We ran r2SCAN+D3(BJ)-ATM on TaWMo2As4 (#25) and found that its atomic volume is 16.3 Å³ per atom.

When YAuGe (#186) is calculated with BEEF-vdW, the atomic volume is 21.5 Å³ per atom. Experimentally, it has a volume of 20.52 Å³/atom (diffraction).

When Ni5GeAl (P4/mmm) is calculated with TM, the atomic volume is 11.9 Å³ per atom.

We ran vdW-DF-cx on ordered Zr3Ga0.5Al0.5 (#187) and found that its atomic volume is 20.3 Å³ per atom.

We ran WC on Ba2ZnAs2 (#72) and found that its atomic volume is 29.8 Å³ per atom. When Ba2ZnAs2 (Ibam) is measured, the volume is 30.14 Å³/atom (200 K, diffraction).

When zincblende CuBr is calculated with MS0, the atomic volume is 22.6 Å³ per atom. Experiment gives it a volume of 23.03 Å³/atom (diffraction).

When Ni2SiO4 (#227) ((110) biaxial strain, ε = -1.6%) is calculated with r²SCAN, the atomic volume is 9.1 Å³ per atom. Measurements on unstrained Ni2SiO4 (Fd-3m) find a volume of 9.30 Å³/atom (293 K, diffraction).

When Ti2MoZn3 (P4/mmm) is calculated with r2SCAN+SOC, the atomic volume is 14.8 Å³ per atom.

We ran r²SCAN on Ti2CuPdAl2 (#12) and found that its atomic volume is 15.1 Å³ per atom.

We ran LDA on LuSbO4 (#65) and found that its atomic volume is 12.4 Å³ per atom.

We ran rVV10 on SbSBr (#12) (P = 2 GPa) and found that its atomic volume is 26.0 Å³ per atom. As measured, SbSBr (Pnma) at ambient pressure has a volume of 26.75 Å³/atom (diffraction).

When CuZn3Te4 (#215) is calculated with MACE-MPA-0 (machine-learned potential), the atomic volume is 29.3 Å³ per atom.

When ordered MgS0.5Te0.5 (#156) (P = 1 GPa) is calculated with GAM, the atomic volume is 28.0 Å³ per atom.

When Ca2CuGa (#225) is calculated with r²SCAN, the atomic volume is 23.2 Å³ per atom.

We ran optB88-vdW on D019 WIr3 (P63/mmc) and found that its atomic volume is 14.8 Å³ per atom. In the lab, it shows a volume of 14.35 Å³/atom (diffraction).

We ran HSE on Ni5SiP (#123) and found that its atomic volume is 10.8 Å³ per atom.

When LaYCo (#71) (uniaxial strain ε = -0.8% along [100]) is calculated with r2SCAN+rVV10, the atomic volume is 25.4 Å³ per atom.

When WMoSn (#139) (P = 4.5 GPa) is calculated with HSE, the atomic volume is 18.0 Å³ per atom.

We ran GGA-PBEsol on SrHg2Sn2 (#139) and found that its atomic volume is 27.7 Å³ per atom.

We ran PET-OMAD-S (machine-learned potential) on Lu2AsPO8 (#119) and found that its atomic volume is 12.3 Å³ per atom.

When Ir5Ni (#123) is calculated with HSE, the atomic volume is 13.4 Å³ per atom.

When Pt5Cd (#65) is calculated with GGA-PBEsol, the atomic volume is 15.5 Å³ per atom.

We ran r2SCAN+D3(BJ) on PtPdTe3Se (#8) and found that its atomic volume is 23.3 Å³ per atom.

We ran PBE0-1/3+SOC on Ag2GeS2Te (Imm2) and found that its atomic volume is 25.4 Å³ per atom.